Calculated properties

crystal  symmetry  case  method  remark  result  measured
ordered Sn0.5Ge0.5  P63/mmc, hexagonal  -  rev-vdW-DF2  doubtful: it relaxed to a cell whose proportions differ from the given one's by over 8%  aggregate compressional wave velocity VP 3.318 km/s; transverse wave speed cT in a polycrystalline solid 1.515 km/s; ΘD (elastic) 172.5 K  -
half-Heusler HoPtSb  -  -  r2SCAN  -  total magnetic moment per atom 1.26 μB per atom  -
O6Pb2SnZr  R3m, rhombohedral  -0.75% uniaxial strain along [0001]  PBE  -  a 5.898 Å; length of lattice vector c 14.56 Å; ρ 8.180 g/cm³; ⟨dNN⟩ 2.139 Å; d_min(Sn–first shell) 2.053 Å; distance from Sn to its farthest first-shell neighbor 2.130 Å  -
CuIn2PS2  I-4m2, tetragonal  at 6 GPa  HSE06  -  computed minimum direct band gap 1.238 eV  -
HfMn3Fe3SiGe5  P2  -0.8% biaxial strain in the (100) plane  MACE-MPA-0 (machine-learned potential)  -  strain energy 1.609 meV per atom; average in-plane normal stress (+ tensile, − compressive) -2.386 GPa  -
SnSi3O8  C2  -  optB88-vdW  -  orientationally averaged effective hole mass (harmonic average) 2.636 m_e  -
high quartz (O2Si)  -  +2% uniaxial strain along [0001]  non-SCC DFTB (tight binding)  -  strain energy 1.609 meV per atom; σ_uniaxial (tensile > 0) 2.034 GPa  -
LiPdPt6  P4/mmm, tetragonal  -  PBE  -  a 3.912 Å; length of lattice vector c 7.866 Å; ρ 17.71 g/cm³; ⟨dNN⟩ 2.739 Å; d_min(Li–first shell) 2.730 Å; distance from Li to its farthest first-shell neighbor 2.766 Å  -
GeN2Zn  P3m1, trigonal  -  vdW-DF-cx  -  computed electronic band gap 0.00 eV  GeN2Zn (orthorhombic, Pna21): band gap = 3.3 eV
CaF2-type CoSi2  -  -  LDA  without LO-TO splitting  ω_max(Γ) 348 1/cm  -
CHfSiW  R3m, rhombohedral  +1.6% biaxial strain in the (0001) plane, other dimensions held  r2SCAN  -  density of states within about 0.2 eV of the Fermi energy 0.214 states/eV per atom; Fermi velocity averaged over the Fermi surface 3.587 10⁵ m/s; strain energy 9.322 meV per atom; average in-plane normal stress (+ tensile, − compressive) 6.542 GPa  -
MgO2Sn  P4mm, tetragonal  at 4 GPa  HSE06@PBE  -  computed minimum direct band gap 2.236 eV  -
Ba4InNbO8  C2/m, monoclinic  +3% biaxial strain in the (100) plane  r2SCAN  -  strain energy 15.67 meV per atom; average in-plane normal stress (+ tensile, − compressive) 4.981 GPa  -
Ga4As3  R-3m  -  PET-OMat-S (machine-learned potential)  -  bulk modulus B 53 GPa  -
Ta  Fm-3m, cubic  -  PW91  -  density of states within about 0.2 eV of the Fermi energy 1.205 states/eV per atom; Fermi velocity averaged over the Fermi surface 5.703 10⁵ m/s  -
Mg2O3Zn  P-3m1, trigonal  -1.5% uniaxial strain along [0001], other dimensions held  PBEsol  -  lowest ω_opt(Γ) (< 0 if imaginary) 150.1 1/cm; average ε∞ 3.692; long-wavelength refractive index n∞ averaged over polarisation directions 1.922; Δn (ne − no) -0.029  -
OPb  Pmn21, orthorhombic  -  PET-OMat-S+D3(BJ) (machine-learned potential)  -  average volume per atom 19.0 Å3/atom  OPb (P4/nmm): volume = 19.65 Å³/atom (30 K, diffraction)
LuMn2O6Sc  P-3m1, trigonal  -  r2SCAN  doubtful: it includes the strain energy of another functional's geometry  formation enthalpy -3.05 eV atom⁻¹  -
SnGeSi2O8  P1  +1% biaxial strain in the (001) plane  PET-MAD-S 1.6 (machine-learned potential)  -  strain energy 0.324 meV per atom; average in-plane normal stress (+ tensile, − compressive) 0.338 GPa  -
2H-CuAlO2  P63/mmc  -2% biaxial strain in the (0001) plane  HSE06  -  computed electronic band gap 3.54 eV  -
ordered GaTe0.5Se0.5  -  isolated sheet, +3% uniaxial strain along a shortest lattice vector  PBE  doubtful  electron affinity χ 4.51 eV  -
GeHfO4  Pmn21, orthorhombic  -1.6% biaxial strain in the (001) plane  PET-MAD-S 1.6 (machine-learned potential)  -  strain energy 2.098 meV per atom; average in-plane normal stress (+ tensile, − compressive) -1.000 GPa  -
C2Mo3O4Ti3  P-3m1, trigonal  -  PBEsol  -  G_Hill 140.6 GPa; VRH-averaged elastic modulus E 359.5 GPa; elastic stiffness coefficient c11 459.2 GPa; elastic stiffness coefficient c12 146.2 GPa; elastic stiffness coefficient c13 177.9 GPa; elastic stiffness coefficient c33 514.7 GPa  -
YbMg2Sb2  P-3m1  +0.75% biaxial strain in the (0001) plane  HSE06  4f levels left out  computed electronic band gap 1.08 eV  -